At the HSE level, monoclinic CdZn3O4 [Pm, #6] (+3% biaxial strain in the (001) plane, other dimensions held) shows a computed electronic band gap of 1.76 eV. In the lab, CdZn3O4 (alloy, P63mc) shows a band gap of 2.46 eV (film, near-band-edge luminescence).
At the GGA-PBEsol level, a freestanding sheet of InGaS2 (+3% uniaxial strain in its plane, at right angles to a shortest lattice vector, other dimensions held) (remark: doubtful) shows an electron affinity of 4.49 eV.
At the LDA level, trigonal InBNAs [P3m1, #156] (on the lattice of InBNP) shows an electronic density of states near the Fermi level (within about 0.2 eV) of 0.380 states/eV per atom.
According to GGA-PBEsol, hexagonal ScIn2GaO6 [P-6m2, #187] (remark: doubtful) has a reciprocal of the direction-averaged inverse hole effective mass of 1.727 m0.
According to GGA-PBEsol, tetragonal IrCo2Al [P4/mmm, #123] has a formation energy per atom of -0.22 eV per atom.
According to rev-vdW-DF2, MoSbI [P-6m2] has a cell volume per atom of 24.2 Å³/atom.
According to AM05, trigonal PdAu6BiIn2 [P3m1, #156] has an electronic density of states near the Fermi level (within about 0.2 eV) of 0.375 states/eV per atom.
According to GGA-PBE, BaMgS2 [R-3m] has a me* of 0.46 m0.